First-principles data

Within PET-OMat-S (machine-learned potential), BaLaRu2O6 in P4/mmm is found to have a bulk modulus K of 163 GPa.

Within SevenNet-0 (machine-learned potential), CaMgCo4 in F-43m is found to have a bulk modulus K of 99 GPa.

Within GGA-PBEsol, AsNO in Cc is found to have a bulk modulus K of 39 GPa.

K2Mg2SbBi in P4mm was studied in r2SCAN meta-GGA, where its bulk modulus K equals 24 GPa.

W3Pt in Pm-3n (in the V3Pt lattice) was studied in PET-OMat-S (machine-learned potential), where its bulk modulus K equals 531 GPa.

B5P2AsSb2 in Imm2 was studied in r2SCAN meta-GGA, where its bulk modulus K equals 133 GPa.

FePdAs in P4/nmm was studied in rVV10, where its bulk modulus K equals 148 GPa.

Within EAM (force field), PtPd3Fe4 in I4/mmm is found to have a bulk modulus K of 179 GPa.

Pd3Al in Pm-3m was studied in PET-MAD-S 1.6 (machine-learned potential), where its bulk modulus K equals 159 GPa.

Li2NbVS4 in P-6m2 (on the lattice of Li2NbVSe4) was studied in PET-OMat-S (machine-learned potential), where its bulk modulus K equals 21 GPa.

Within r2SCAN meta-GGA, LiZrIrSn in F-43m is found to have a bulk modulus K of 149 GPa.

Zr3VIn2C2 in P3m1 was studied in SevenNet-l3i5 (machine-learned potential), where its bulk modulus K equals 112 GPa.

Within PET-OMat-S (machine-learned potential), Zr2MnZn in P4/mmm is found to have a bulk modulus K of 127 GPa.

Within r2SCAN meta-GGA, Cr2Ni2AgAu3 in Fmmm (on the lattice of Cr2Pd2AgAu3) is found to have a bulk modulus K of 91 GPa.

Hf2Mn4Al3 in P-3m1 was studied in PET-OMat-S (machine-learned potential), where its bulk modulus K equals 146 GPa.

MnIn in P4/mmm was studied in MACE-MPA-0 (machine-learned potential), where its bulk modulus K equals 68 GPa.

ZrIrSi in Pnma was studied in r2SCAN meta-GGA, where its bulk modulus K equals 215 GPa.

ScTiTaO6 in P-31c was studied in GGA-PBEsol, where its bulk modulus K equals 183 GPa.

NaCrS2 in P-3m1 was studied in r2SCAN meta-GGA, where its bulk modulus K equals 66 GPa.

Within SevenNet-0+D3(BJ) (machine-learned potential), Ba3Sc4O9 in R-3 (remark: doubtful) is found to have a bulk modulus K of 124 GPa.

Ni9InSn2 in P-6m2 was studied in PET-OMat-S (machine-learned potential), where its bulk modulus K equals 121 GPa.

ZrGa6 in Fm-3m was studied in GGA-PBEsol, where its bulk modulus K equals 78 GPa.

Experiment gives ZrMo2 (Fd-3m) a bulk modulus of 200.4 GPa (longitudinal and transverse sound velocities). Within r2SCAN meta-GGA, C15 ZrMo2 is found to have a bulk modulus K of 197 GPa.

Within PET-OMat-S (machine-learned potential), Fe6In2N in P4/mmm is found to have a bulk modulus K of 105 GPa.

Within PET-OMat-S (machine-learned potential), CaEu2Al6Ge6 in P-31m is found to have a bulk modulus K of 55 GPa.

ordered Ca3Al0.5Ga0.5O in Fm-3m was studied in PET-OMat-S (machine-learned potential), where its bulk modulus K equals 51 GPa.

RbClF6 in R-3m was studied in GGA-PBEsol, where its bulk modulus K equals 14 GPa.

ordered Rb2Zr0.5Ti0.5Bi2 in I222 was studied in HSE06 hybrid DFT, where its bulk modulus K equals 15 GPa.

BaSrAgAs in F-43m was studied in GGA-PBEsol, where its bulk modulus K equals 39 GPa.

NbPt2 in Immm was studied in HSE06 hybrid DFT, where its bulk modulus K equals 272 GPa.

Cs2CaCd2S4 in C2/m was studied in r2SCAN meta-GGA, where its bulk modulus K equals 29 GPa.

Within GGA-PBEsol, Ti4AuAl3 in P4/mmm is found to have a bulk modulus K of 128 GPa.